Computed values

1. chalcopyrite AgGaS2 (space group I-42d): r²SCANh mean atomic volume 21.5 Å³/atom [measured: volume = 21.30 Å³/atom (diffraction)]